First-principles data

crystal & symmetry & expt. & functional & volume [Å³ per atom] \\
\hline
Ru$_{8}$H & P$\bar{1}$ & - & r2SCAN meta-GGA & 12 \\
Li12O4ICl3 & Im-3m & - & r2SCAN meta-GGA & 12 \\
chalcopyrite BeGeAs$_{2}$ & - & - & r2SCAN meta-GGA & 20 \\
HfTiNbC$_{3}$ & Imm2 & - & r2SCAN meta-GGA & 11 \\
(NH4)3NaSn4F12 & P1 & - & r2SCAN meta-GGA & 13 \\
BiAuO$_{2}$ & P2/c & - & r2SCAN meta-GGA & 19 \\
InGaAl2O6 & C2/c & - & HSE06 hybrid DFT & 12 \\
K$_{4}$CuCl$_{5}$ & C2/m & - & r2SCAN meta-GGA & 31 \\
K$_{2}$B$_{3}$N$_{4}$H & P2$_{1}$/c & - & r2SCAN meta-GGA & 13 \\
monoclinic hafnium oxide & - & volume = 11.53 Å³/atom (diffraction) & r2SCAN meta-GGA & 12 \\
NaCu$_{15}$Zn$_{8}$Sn$_{8}$OTe$_{7}$Se$_{24}$ & P1 & - & HSEsol & 24 \\
CsSc$_{2}$ThTe$_{2}$ & Amm2 & - & r2SCAN meta-GGA & 31 \\
cubic double perovskite barium zinc tungstate & - & volume = 13.37 Å³/atom (diffraction) & r2SCAN meta-GGA & 13 \\
cuprous oxide & C2/m & Cu2O (Pn-3m): volume = 12.97 Å³/atom (diffraction) & r²SCAN+U+rVV10 & 13 \\
ZnTiN2 & Cm & - & r²SCAN+rVV10 & 12 \\
Co$_{5}$Pt$_{4}$ & Cmcm & - & r2SCAN meta-GGA & 13 \\
aluminum sulfide & R3m & - & vdW-DF3-opt2 & 19 \\
Cr2(TeO3)3 & P63/m & - & r2SCAN meta-GGA & 19 \\
TiGaAl2 & I4/mmm & - & r2SCAN meta-GGA & 16 \\
Pd$_{5}$Au$_{4}$In & Cmmm & - & r2SCAN meta-GGA & 16 \\
CuZnGaSi3S3 & C2/m & - & r²SCAN+rVV10 & 19 \\
Ca$_{2}$Y$_{2}$HfSi$_{3}$O$_{13}$ & P$\bar{1}$ & - & r²SCAN+rVV10 & 12 \\
Ru2Si2O9 & Cm & - & r²SCAN+rVV10 & 12 \\
BiCd$_{2}$Te$_{4}$ & R$\bar{3}$m & - & r²SCAN+rVV10 & 36 \\